Crystal & Symmetry & Case & Functional & Remark & Result & experiment \\
\hline
2H-MoTe2 & P63/mmc & +1.2% uniaxial strain along [1-100] & r²SCAN+rVV10 & doubtful & mean electron effective mass 0.52 m_e & - \\
TiGeSi & C2/c & -1% uniaxial strain parallel to [001] & PBE & - & lattice constant a 4.930 Å; lattice constant b 8.485 Å; lattice constant c 4.946 Å; density 5.455 g/cm³; mean distance to the nearest neighbour 2.570 Å; shortest distance from Ti to its first shell of neighbours 2.577 Å & - \\
PtSSe & - & free-standing 2D crystal, in-plane strain: -1.5%, biaxial & MACE-MPA-0 (machine-learned potential) & - & energy relative to the unstrained cell 4.804 meV/atom; mean in-plane stress, positive in tension -1.387 N/m & - \\
VSi & Cmmm & - & LDA+SOC & - & density of states within about 0.2 eV of the Fermi level 0.743 states/eV per atom & - \\
Fe$_{2}$MoHfSb$_{2}$ & R3m & +1.5% (0001) biaxial strain & MS2 & - & calculated band gap 0.64 eV & - \\
TiRu3O8 & P2/m & -3% biaxial strain in the (001) plane, other dimensions held & PBEsol & - & mean distance to the nearest neighbour 1.903 Å; shortest distance from O to its first shell of neighbours 1.882 Å; longest distance from O to its first shell of neighbours 1.935 Å & - \\
C & Fd-3m & - & PBEsol & - & Poisson's ratio (Hill average) 0.080; Vickers hardness (empirical estimate) 79.43 GPa; longitudinal speed of sound in a polycrystal 18.02 km/s; transverse speed of sound in a polycrystal 12.18 km/s; elastic Debye temperature 2225 K & Poisson's ratio 0.0691 (diamond, single crystal, average over directions), Knoop hardness 7000 kgf/mm² (diamond, natural), longitudinal speed of sound 18 km/s (diamond, 293 K), transverse speed of sound 12300 m/s, or 12.3 km/s (diamond), Debye temperature 1860 K (diamond, approximate value) \\
Ti3TaCo8 & R3m & - & EAM (force field) & without LO-TO splitting & highest zone-center phonon frequency 418 cm-1 & - \\
Ga$_{2}$ZnNi & P$\bar{3}$m1 & external pressure of 4 GPa & PET-MAD-S 1.6 (machine-learned potential) & without LO-TO splitting & highest zone-center phonon frequency 301 cm-1 & - \\
layered perovskite Ti$_{3}$La$_{2}$Na$_{2}$O$_{10}$ & - & - & HSE06 & - & calculated band gap 3.63 eV & band gap 3.5 eV (powder) \\
4H-SiC & P6$_{3}$mc & -1.2% (0001) biaxial strain & PET-OMat-S (machine-learned potential) & - & volume 10.3 Å³/atom & unstrained SiC (R3m): volume 10.36 Å³/atom (diffraction) \\
LuF$_{3}$ & P$\bar{3}$m1 & -3.6% uniaxial strain parallel to [0001] & PBE & doubtful & lattice constant a 3.887 Å; lattice constant c 4.099 Å; mean distance to the nearest neighbour 2.169 Å; shortest distance from Lu to its first shell of neighbours 2.049 Å; longest distance from Lu to its first shell of neighbours 2.288 Å & - \\
TaMoS$_{4}$ & P$\bar{6}$m2 & - & LDA & - & elastic constant C33 77.75 GPa; elastic constant C44 16.94 GPa; Poisson's ratio (Hill average) 0.247 & - \\
Zn$_{2}$SSe & F$\bar{4}$3m & - & PET-MAD-S 1.6 (machine-learned potential) & - & formation energy -0.94 eV/atom & - \\
Ni3GeSi2 & Pmm2 & +2% biaxial strain in the (001) plane & MACE-MPA-0 (machine-learned potential) & - & energy relative to the unstrained cell 7.715 meV/atom; mean in-plane stress, positive in tension 4.964 GPa & - \\
PbFI & - & free-standing 2D crystal, in-plane strain: -0.75%, biaxial & PBEsol & - & energy relative to the unstrained cell 0.921 meV/atom; mean in-plane stress, positive in tension -0.458 N/m & - \\
cristobalite-like GeSe$_{2}$ & I$\bar{4}$2d & -1.6% uniaxial strain parallel to [100] & PBEsol & - & mean electron effective mass 0.51 m_e & - \\
In$_{2}$SeS & P$\bar{3}$m1 & biaxially strained by -4.5% in the (0001) plane, cell otherwise fixed & HSE06 & - & calculated smallest direct gap 1.908 eV & - \\
NiFeB$_{2}$ & I$\bar{4}$m2 & +3.6% (100) biaxial strain & vdW-DF-C09 & - & density of states within about 0.2 eV of the Fermi level 0.635 states/eV per atom; spin polarisation near the Fermi level -27.09 %; largest spin moment on one atom 1.394 μB & - \\
gamma-InSe & R3m & - & PBE+D3(BJ) & - & energy relative to the P63/mmc structure -2.19 meV/atom & - \\
SbS$_{2}$ & C2/c & - & PBEsol & - & density 4.442 g/cm³; mean distance to the nearest neighbour 2.521 Å; lattice constant a 15.02 Å; lattice constant b 5.762 Å; lattice constant c 6.634 Å; β of the conventional cell 104.4 ° & - \\
Ga2AlP3 & Imm2 & - & PBE & - & calculated band gap 1.71 eV & - \\
Ni$_{2}$CoFe$_{3}$ & C2/m & under uniaxial strain of +2% in the [001] direction, other dimensions fixed & PBEsol & - & net magnetic moment 1.80 μB/atom & - \\
ZrHfZn$_{2}$O$_{6}$ & P4/mmm & - & r2SCAN & doubtful & density of states within about 0.2 eV of the Fermi level 0.123 states/eV per atom & - \\